PBE predicts that AuBiSr [P6_3/mmc] has a mass per unit volume of 8.872 g cm⁻³, a ⟨d_NN⟩ of 3.084 Å, a length of lattice vector a of 4.897 Å, a c lattice constant of 8.896 Å and a mean distance between the gold site and the 3 closest atoms of 2.827 Å. Measurements on it find a = 4.792, c = 8.674 Å (295 K, X-ray diffraction).
MS2 predicts that a free-standing 2D crystal of Hf2SSe3 has an ionisation energy of 5.9 eV.
PBE predicts that hafnia [P4_2/nmc] has a mean atomic volume of 11 Å^3/atom. In experiments on HfO2 (P21/c), the volume is 11.53 Å³/atom (diffraction).
bond-order (force field) gives Cd2Te3Zn [P3m1] ((0001) biaxial strain, ε_∥ = -3.6%, ε_⊥ = 0) a strain energy per atom of 24.86 meV/atom and a mean in-plane normal stress in the tension-positive convention of -3.699 GPa.
PBEsol gives Ti4WC2N3 [R3m] a density of states within about 0.2 eV of the Fermi energy of 0.403 states/eV per atom.
r2SCAN+D3(BJ) predicts that AgNSe2 [Imm2] has a density of states within about 0.2 eV of the Fermi energy of 0.421 states/eV per atom and an average electron speed at the Fermi level of 5.227 10⁵ m/s.
LDA gives BiGeS7Sb3 [P3m1] (remark: doubtful: the gap is so narrow that the bands may be crossed or inverted) a calculated minimum vertical band gap of 0.099 eV.
r2SCAN gives dyscrasite (Ag3Sb) [Pmm2] (under biaxial strain of +1% in the (100) plane) a maximum first-shell bond length around silver of 3.230 Å and a strain perpendicular to the (100) plane of -1.155 %.
PBEsol gives monoclinic tungsten(VI) oxide [P2_1/c] (under biaxial strain of -2% in the (001) plane) a mean atomic volume of 13 Å^3/atom. As measured, unstrained WO3 (P21/c) has a volume of 13.24 Å³/atom (diffraction).
r2SCANh predicts that PZT 50/50 [P4mm] (ordered, space group P4mm, 33% unlike pairs) (remark: doubtful: it includes the strain energy of another functional's geometry) has a configurational energy (I4mm ordering taken as zero) of 2.329 meV/atom.
PET-OMat-S (machine-learned potential) predicts that hexagonal Mg2Ni [P6_222] (under uniaxial strain of -2% in the [0001] direction) has a strain energy per atom of 2.389 meV/atom and a σ (uniaxial, tension positive) of -2.243 GPa.
MACE-MPA-0 (machine-learned potential) predicts that AlAsGaIn2Sb3 [Amm2] has a mean atomic volume of 31 Å^3/atom.
SevenNet-l3i5 (machine-learned potential) gives HfS8Zr3 [P-43m] (remark: without LO-TO splitting) a highest phonon wavenumber at q = 0 (without LO–TO splitting) of 360 cm⁻¹.
PBE+U predicts that MgNi4O5 [P4/mmm] has a mean atomic volume of 9 Å^3/atom.
BLYP predicts that PMN [P-3m1] (remark: without LO-TO splitting) has a highest phonon wavenumber at q = 0 (without LO–TO splitting) of 770 cm⁻¹.
r2SCAN gives MoN4Zr3 [Cmmm] (pressure: 3 GPa) a mean atomic volume of 11 Å^3/atom.
PBEsol predicts that calcite calcium carbonate [R-3c] (pressure: 2 GPa) has a mean atomic volume of 12 Å^3/atom. In experiments on CaCO3 (R-3c) at ambient pressure, the volume is 12.27 Å³/atom (diffraction).
PBE gives La2O6PbTi [R-3] (remark: doubtful) a conduction-band effective mass of 1.08 m_0.
PBE gives HfZrSi2O8 [I-4m2] (-2.4% uniaxial strain along [100]) a calculated minimum vertical band gap of 5.082 eV.
PBE gives CuGaSSe [Pmm2] (under biaxial strain of +1% in the (001) plane) a mean atomic volume of 21 Å^3/atom.
SevenNet-0 (machine-learned potential) predicts that gallium(III) oxide [R-3] has a single-crystal elastic constant C44 of 49.71 GPa, a Hill-averaged Poisson ratio of 0.305, an aggregate compressional wave velocity V_P of 6.536 km/s, an aggregate shear-wave velocity V_S of 3.459 km/s and a Θ_D (elastic) of 524.9 K. In the lab, Ga2O3 (C2/m) shows a Poisson's ratio of 0.31 (single crystal, resonant ultrasound spectroscopy) and a Debye temperature of 562 K (single crystal, from elastic constants measured by resonant ultrasound spectroscopy).
PET-OMat-S (machine-learned potential) predicts that BFeNb [Fmmm] has a mean atomic volume of 12 Å^3/atom. Experimentally, BFeNb (P-62m) has a volume of 11.22 Å³/atom (diffraction).
LDA gives Cr2OSe [P-4m2] (ferromagnetic (110) sheets with alternating magnetization) a total magnetic moment per atom of 0.0 Bohr magnetons per atom.
PBE gives tantalum mononitride [P6_3/mmc] a basal-plane ρλ of 36.99 10⁻¹⁶ Ω m² and a (ρλ)_c of 20.22 10⁻¹⁶ Ω m².
PBEsol gives Cl2CuH4O4Pb2 [P4mm] a largest on-site spin moment of 0.603 μ_B.
PBEsol gives N2NbTa [P-6] (under biaxial strain of -2.4% in the (0001) plane) a strain perpendicular to the (0001) plane of 1.398 %.
PBE+D3 gives AlAuO4Zn [R3m] (remark: doubtful: it includes the strain energy of another functional's geometry) a formation enthalpy of -1.4 eV atom⁻¹.
HSE06@PBE predicts that a free-standing 2D crystal of Br6Mg2Sn has an E_vac − E_CBM of 3.0 eV.
GFN1-xTB (tight binding) gives MoS4Ti [P-6m2] (pressure: 4 GPa) (remark: doubtful: so small a gap may close between the k-points) a calculated energy band gap of 0.0 eV.
r2SCAN gives LiRuZn2 [Fm-3m] a calculated energy band gap of 0.0 eV.
PBEsol gives HfN3NbTi [Cmmm] a density of states within about 0.4 eV of the Fermi energy of 0.440 states/eV per atom and a configurational energy (I4mm ordering taken as zero) of 7.488 meV/atom.
PBEsol gives Fe3Ni4Pt [P4/mmm] a formation enthalpy of -0.1 eV atom⁻¹.